Simulation summary

## Na₂PtSe₂ (Cmc2₁), under uniaxial strain of +2.4% in the [010] direction, other dimensions fixed
PBEsol results
lowest optical-branch frequency at the BZ center (negative for an imaginary mode): 19.36 1/cm

## YNi₄Ge (Cmmm)
PBEsol results
elastic Debye temperature θD: 422.4 K

## Cs₃KAuI₂Cl (Pm), in the Cs₃RbAuI₂Cl lattice
HSE06 results
theoretical band-gap energy: 3.92 eV

## CaZnGa2Al (I-4m2), -1.5% biaxial strain in the (001) plane
PET-OMAD-S (machine-learned potential) results
remark: without LO-TO splitting
highest optical phonon frequency at Γ: 271 1/cm

## Sn₂Ge₅Pb (R3m)
r2SCAN results
E_form: 0.15 eV/atom

## Hf₂TiVN (P4/mmm)
HSE06 results
theoretical band-gap energy: 0.00 eV

## TaPd5 (Cmmm)
HSE12s+SOC results
average volume per atom: 15.1 Å³/atom

## GeO₂ (I-4m2)
r2SCAN results
average volume per atom: 17.1 Å³/atom
experiment: GeO2 (P42/mnm): volume 9.23 Å³/atom (diffraction)

## Ra₃CaO₄ (Cmmm)
optPBE-vdW results
remark: doubtful
orientationally averaged effective hole mass (harmonic average): 1.009 m₀

## In₂PbGeTe₂ (Cm), (001) plane strained biaxially by +2%
r2SCAN+rVV10 results
average volume per atom: 35.4 Å³/atom

## RbAuTeSe2 (C2/c)
r2SCAN results
mean electronic dielectric constant ε∞: 6.756
directionally averaged long-wavelength refractive index: 2.599

## InGa₃Al₂N₆ (P-4m2)
PBEsol results
average volume per atom: 11.7 Å³/atom

## In₇Sn₂ (P-31m), (11-20) plane strained biaxially by +0.8%
PET-OMat-S (machine-learned potential) results
lowest optical-branch frequency at the BZ center (negative for an imaginary mode): 11.91 1/cm

## WPt₃Cu₂ (P4/mmm)
r2SCAN results
E_form: -0.23 eV/atom

## AgBSe₂ (C2/m)
PBEsol results
average volume per atom: 19.6 Å³/atom

## Hf₂TaSn (Ama2)
PBEsol results
longitudinal wave velocity of the polycrystalline aggregate: 3.587 km/s
vt (polycrystal): 1.459 km/s
elastic Debye temperature θD: 181.3 K